With revTPSS, we obtain for Sc6Se3S4 (R3, rhombohedral) a total magnetic moment per atom of 0.00 μB/atom.
Calculations on Sc3Hf4Ir4Pt3Sb7 (R3m, rhombohedral) with r2SCAN yield a B0 of 147 GPa.
With r2SCAN, we obtain for the (110) facet of MgGa2SiP4 (I-42m, tetragonal) a surface energy of 0.90 J/m^2.
Calculations on Li2NiSnO4 (P2/m, monoclinic) with r2SCAN yield a calculated density of 5.45 g/cm³, a decomposition energy ΔEd (compound minus competing phases) of 21 meV atom⁻¹ and a cohesive energy of 4.60 eV/atom.
With HSE06, we obtain for 2H-CuAlO2 (P6_3/mmc, hexagonal) a volume of 10.0 Å3/atom. In the lab, CuAlO2 (P63/mmc) shows a volume of 9.99 Å³/atom (diffraction).
Calculations on Cu2Au2TiS4 (P4_2/mcm, tetragonal) with r2SCAN+rVV10 yield a formation energy of -0.54 eV/atom.
With r2SCAN, we obtain for Be2AlNbO6 (R-3, rhombohedral) a B0 of 231 GPa.
Calculations on Ni11V2O16 (Cm) with r2SCAN+U yield a volume of 9.8 Å3/atom.
With r2SCAN, we obtain for Ba2Ti3Nb5O12 (P4mm, tetragonal) a volume of 12.7 Å3/atom.
Calculations on Ba2PbTi4SnO12 (Pmm2, orthorhombic) with r2SCAN yield a formation energy of -2.94 eV/atom.
With r2SCAN, we obtain for ScHf3N4 (R-3m) a total magnetic moment per atom of 0.00 μB/atom.
With r2SCAN, we obtain for NaLi3CaC18As (P3m1, trigonal) a calculated E_gap of 0.00 eV.
Calculations on TiO(SeO3) (C2/m, monoclinic) with r2SCAN+D4 (remark: without LO-TO splitting) yield a top zone-centre optical mode of 933 cm⁻¹.
With r2SCAN+rVV10, we obtain for the (0001) facet of Bi6CdTe4 (R-3m, rhombohedral) a surface energy of 0.22 J/m^2.
Calculations on Li3SrN3 (P1, triclinic) with a learned potential, harmonic, on a structure that the potential relaxed and DFT didn't yield a minimum optical mode frequency at Γ from a machine-learning force field (MLFF, imaginary modes negative) of 114 cm⁻¹, an ω_max(Γ) (MLIP, no LO-TO splitting) of 1426 cm⁻¹, a MLIP-predicted frequency of the softest cell-doubling mode (negative for an unstable mode) of 5 cm⁻¹, a frequency of the most unstable phonon mode with a machine-learned interatomic potential (negative, or 0 if all modes are stable) of 0 cm⁻¹, a highest phonon wavenumber calculated with a machine-learning force field of 1426 cm⁻¹ and a ⟨ωph⟩ (ML potential) of 362 cm⁻¹.
With r2SCAN, we obtain for SrCu9Ge4 (I4/mcm, tetragonal) a B0 of 119 GPa.